First-principles data

With MACE-MPA-0 (machine-learned potential), we obtain for ZnSnSi₂O₇ (C2) (remark: without LO-TO splitting) a highest zone-center phonon of 1094 cm⁻¹.
With LDA, we obtain for InAlN₂ (P3m1) (remark: without LO-TO splitting) a highest zone-center phonon of 727 cm⁻¹.
Calculations on CrMoN2 (P3m1) with PET-OMat-S (machine-learned potential) (remark: without LO-TO splitting) yield a highest zone-center phonon of 617 cm⁻¹.
With PET-OMat-S (machine-learned potential), we obtain for WSi₃O₈ (C2/m) (remark: without LO-TO splitting) a highest zone-center phonon of 890 cm⁻¹.
With PBEsol, we obtain for CTa₂ (P3̄m1) (with the lattice vectors of CV₂) (remark: without LO-TO splitting) a highest zone-center phonon of 885 cm⁻¹.
Calculations on MnWB₂ (Amm2) with PET-OMat-S (machine-learned potential) (remark: without LO-TO splitting) yield a highest zone-center phonon of 732 cm⁻¹.
With PET-MAD-S 1.6+D3(BJ) (machine-learned potential), we obtain for bismuth tellurochloride (P6₃mc) (remark: without LO-TO splitting) a highest zone-center phonon of 195 cm⁻¹.
Calculations on 2H β-gallium selenide (biaxial ε_∥ = +0.8%, (0001) plane) with vdW-DF-cx (remark: without LO-TO splitting) yield a highest zone-center phonon of 301 cm⁻¹. Experiment gives unstrained GaSe (hexagonal layered (beta), P63/mmc) a highest zone-centre phonon of 306.4 cm⁻¹ (single crystal, Raman scattering).
Calculations on WMoO₆ (P4mm) with PET-MAD-S 1.6 (machine-learned potential) (remark: without LO-TO splitting) yield a highest zone-center phonon of 991 cm⁻¹.
With MACE-MPA-0 (machine-learned potential), we obtain for SrGeN₂ (P4/nmm) (remark: without LO-TO splitting) a highest zone-center phonon of 669 cm⁻¹.
Calculations on an isolated sheet of Sn₂SSe with PBE (remark: without LO-TO splitting) yield a highest zone-center phonon of 265 cm⁻¹.
Calculations on SiGe (R-3m) (+1% biaxial strain in the (0001) plane, other dimensions held) with Tersoff (force field) (remark: without LO-TO splitting) yield a highest zone-center phonon of 494 cm⁻¹. When Si0.5Ge0.5 (diamond-type random alloy, Fd-3m) is measured, the highest zone-centre phonon is 490 cm⁻¹ (film, 300 K, Raman scattering).
Calculations on an isolated sheet of InBiPBr (both in-plane lattice constants changed by +4%) with MACE-MPA-0 (machine-learned potential) (remark: without LO-TO splitting) yield a highest zone-center phonon of 210 cm⁻¹.
Calculations on Sb₂Se₂Te (R3m) with PET-MAD-S 1.6+D3(BJ) (machine-learned potential) (remark: without LO-TO splitting) yield a highest zone-center phonon of 194 cm⁻¹.
With MACE-MPA-0 (machine-learned potential), we obtain for Cs₂AuInBr₆ (I4/mmm) (with the lattice vectors of Cs₂AgInBr₆) (remark: without LO-TO splitting) a highest zone-center phonon of 195 cm⁻¹.
Calculations on CdHgS₂ (R3m) (under uniaxial strain of +0.5% in the [112̄0] direction) with Stillinger-Weber (force field) (remark: without LO-TO splitting) yield a highest zone-center phonon of 370 cm⁻¹.
Calculations on Ag3Cu4Al3 (P3m1) with EAM (force field) (remark: without LO-TO splitting) yield a highest zone-center phonon of 278 cm⁻¹.
With MACE-MPA-0+D3(BJ) (machine-learned potential), we obtain for Ga₂TeSe (P3̄m1) (remark: without LO-TO splitting) a highest zone-center phonon of 272 cm⁻¹.
With PBEsol, we obtain for AlCu (P6₃/mmc) (with the lattice vectors of SnCu) (remark: without LO-TO splitting) a highest zone-center phonon of 230 cm⁻¹.
Calculations on RuCo₂PdSi₈ (P4/mmm) with SevenNet-l3i5 (machine-learned potential) (remark: doubtful: it relaxed to a cell whose proportions differ from the given one's by over 8%; without LO-TO splitting) yield a highest zone-center phonon of 425 cm⁻¹.
Calculations on B3N2As (C2/m) with GFN1-xTB (tight binding) (remark: without LO-TO splitting) yield a highest zone-center phonon of 1274 cm⁻¹.
With PET-OMAD-S (machine-learned potential), we obtain for SnSiC₂ (R3m) (remark: without LO-TO splitting) a highest zone-center phonon of 938 cm⁻¹.
Calculations on YRuB (P6̄2m) with PET-MAD-S 1.6 (machine-learned potential) (remark: without LO-TO splitting) yield a highest zone-center phonon of 456 cm⁻¹.
With PET-OMat-S (machine-learned potential), we obtain for CdBeSeTe (P3m1) (remark: without LO-TO splitting) a highest zone-center phonon of 490 cm⁻¹.
Calculations on PbCaHf₂O₆ (I4̄2m) with MACE-MPA-0 (machine-learned potential) (remark: without LO-TO splitting) yield a highest zone-center phonon of 776 cm⁻¹.
With PBEsol, we obtain for NiAs-type scandium monotelluride (remark: without LO-TO splitting) a highest zone-center phonon of 228 cm⁻¹.
With MACE-MPA-0 (machine-learned potential), we obtain for Cr2MoN3 (Immm) (remark: without LO-TO splitting) a highest zone-center phonon of 431 cm⁻¹.
With PBE, we obtain for delafossite copper aluminum oxide (R3̄m) (+2.4% biaxial strain in (0001), no Poisson relaxation) (remark: without LO-TO splitting) a highest zone-center phonon of 702 cm⁻¹. When unstrained CuAlO2 (delafossite 3R, R-3m) is measured, the highest zone-centre phonon is 773 cm⁻¹ (powder, 300 K, Raman spectroscopy).
With PET-OMAD-S (machine-learned potential), we obtain for Li₂ZrMoO₆ (R3) (remark: without LO-TO splitting) a highest zone-center phonon of 850 cm⁻¹.
Calculations on Pt₄GeSi₃ (R3m) with MACE-MPA-0 (machine-learned potential) (remark: without LO-TO splitting) yield a highest zone-center phonon of 303 cm⁻¹.
Calculations on RbLiTa₂O₆ (R32) with MACE-MPA-0 (machine-learned potential) (remark: without LO-TO splitting) yield a highest zone-center phonon of 892 cm⁻¹.
Calculations on cubic aluminum antimonide with PBE+D3(BJ) (remark: without LO-TO splitting) yield a highest zone-center phonon of 317 cm⁻¹. Experimentally, AlSb (F-43m) has a highest zone-centre phonon of 319 cm⁻¹ (infrared reststrahlen reflectivity).